DFT results

1T-vanadium ditelluride, +3% uniaxial strain parallel to [0001]
functional: PBE+D3(BJ)
electronic density of states near the Fermi level (within about 0.2 eV): 0.667 states/eV per atom
Fermi velocity averaged over the Fermi surface: 3.271 10⁵ m/s
degree of spin polarisation around E_F: 1.41 %
maximum local spin moment: 0.729 μB
E(ε) − E(0): 2.145 meV atom⁻¹
uniaxial stress σ (positive in tension): 0.929 GPa

yttrium scandium indium nitride (YScInN3) [Cm]
functional: LDA
calculated band gap: 0.90 eV

Sc2GaAlO6 [P-6m2], -1.6% uniaxial strain along [0001]
functional: PBEsol
m_e*: 0.54 mₑ

potassium lutetium sulfide [R-3m]
functional: PBE
lattice parameter a: 3.976 Å
c lattice constant: 22.07 Å
theoretical density: 4.588 g/cm^3
⟨d_NN⟩: 2.839 Å
expt.: a = 3.947 Å

ZrHfCN [Cm]
functional: SevenNet-l3i5 (machine-learned potential)
energy per atom referenced to the P2/m-ordered phase with 25% unlike pairs: 2.160 meV atom⁻¹

Zn4SnS3Se2 [R3m]
functional: PBE
m_e*: 0.82 mₑ

YGaAl2N4 [Pm], on the lattice of InGaAl2N4
functional: HSEsol
calculated minimum direct band gap: 4.231 eV

SnSi2C3 [P3m1]
functional: SevenNet-l3i5 (machine-learned potential)
lowest zone-center optical phonon frequency (negative if imaginary): 118.3 1/cm

rubidium potassium sulfide (RbKS3) [Cmc2_1], -1.5% uniaxial strain parallel to [001]
functional: PBEsol
static dielectric constant: 7.3

cesium silver chromium chloride (Cs2AgCrCl6) [P-3m1], -1% uniaxial strain parallel to [11-20]
functional: LDA
total magnetic moment per atom: 0.30 Bohr magnetons per atom

Nb2O3Se [P3m1], (0001) biaxial strain, ε_∥ = +3%, ε_⊥ = 0
functional: LDA
calculated band gap: 0.00 eV

aluminum nitride
functional: HSE06
calculated band gap: 5.69 eV
expt.: band gap 6.3 eV (2H wurtzite, direct)

C14 Mn2Ti
functional: r2SCAN
mean atomic volume: 12.4 Å^3/atom
expt.: volume 13.27 Å³/atom (diffraction)

WMoS2Se2 [Cm], +3.6% uniaxial strain along [001]
functional: PET-OMAD-S+D3(BJ) (machine-learned potential)
mean atomic volume: 17.9 Å^3/atom

lithium tellurate [Cmcm]
functional: PBE
m_e*: 0.57 mₑ

YPaO4 [I41/amd], +1.5% biaxial strain in the (001) plane
functional: MACE-MPA-0+D3(BJ) (machine-learned potential)
E(ε) − E(0): 7.648 meV atom⁻¹
average of the two in-plane principal stresses (tension taken as positive): 6.187 GPa

Fe4Co intermetallic [R-3m]
functional: PBEsol
remark: doubtful
lattice parameter a: 2.405 Å
c lattice constant: 29.48 Å
theoretical density: 9.524 g/cm^3
⟨d_NN⟩: 2.389 Å
minimum first-shell coordination distance d_min of Fe: 2.385 Å
distance from Fe to its farthest first-shell neighbor: 2.422 Å

β-tin(IV) nitride, -1.5% uniaxial strain parallel to [0001]
functional: CHGNet 0.3.0+D3(BJ) (machine-learned potential)
E(ε) − E(0): 1.088 meV atom⁻¹
uniaxial stress σ (positive in tension): -1.261 GPa

scandium indium nitride (Sc5In2N7) [Immm]
functional: PET-OMAD-S (machine-learned potential)
E_f: -1.42 eV per atom

Be2CsBO3F2 [R32]
functional: PBE
lowest zone-center optical phonon frequency (negative if imaginary): 65.36 1/cm
mean electronic dielectric constant ε_∞: 2.276
direction-averaged n(0): 1.509
signed birefringence (n_ε − n_ω): -0.067
expt.: size of the birefringence 0.058 (at 1014 nm)

InBN2 [R3m]
functional: PET-OMAD-S (machine-learned potential)
remark: doubtful: the cell is unstable against strain in DFT
elastic stiffness c11: 59.81 GPa
elastic stiffness c12: 291.5 GPa
elastic stiffness c13: 109.8 GPa
elastic stiffness c33: 527.0 GPa
elastic stiffness c44: 66.88 GPa

Na2TaBiO6 [P4/mmm], -2% uniaxial strain along [100]
functional: PBEsol
remark: doubtful
electronic density of states near the Fermi level (within about 0.2 eV): 0.183 states/eV per atom

W2Mo2S3Se5 [P3m1]
functional: PW91
remark: doubtful: it includes the strain energy of another functional's geometry
E_f: -0.70 eV per atom

calcium hafnium zirconium oxide (Ca2HfZrO6) [P4/mmm]
functional: PBEsol
lowest zone-center optical phonon frequency (negative if imaginary): -174.4 1/cm
mean electronic dielectric constant ε_∞: 4.608
direction-averaged n(0): 2.147
signed birefringence (n_ε − n_ω): 0.000